Formula, Space group, System, Theory, Remark, Volume [Å³/atom], expt.
PdTl2F6, Fm-3m, -, LDA, -, 15.4, -
ZrAuAl, P-6m2, -, HSE06, -, 18.6, -
CaMg2AsSb, #156, -, PBEsol+D3, -, 24.6, -
RhCu2Al, #216, -, PET-OMat-S (machine-learned potential), -, 12.9, -
MgCO3, P321, +2% uniaxial strain along [0001], PET-MAD-S 1.6 (machine-learned potential), -, 9.5, unstrained MgCO3 (R-3c): volume 9.32 Å³/atom (diffraction)
Ba4BiTaO8, #65, -, PBEsol, -, 17.4, -
α-ThSi2-type LaSi2, -, -, r²SCAN, -, 21.9, -
RuRhGa2, #225, -, r²SCAN, -, 13.4, -
TiMo2Cu, #216, -, EAM (force field), -, 15.6, -
ZrPd5, #65, -, HSE06, -, 15.7, -
Mo4SnPN2, #187, -, MACE-MPA-0 (machine-learned potential), doubtful: it relaxed to a cell whose proportions differ from the given one's by over 8%, 13.7, -
ScBS3, R-3c, -, LDA, -, 18.2, -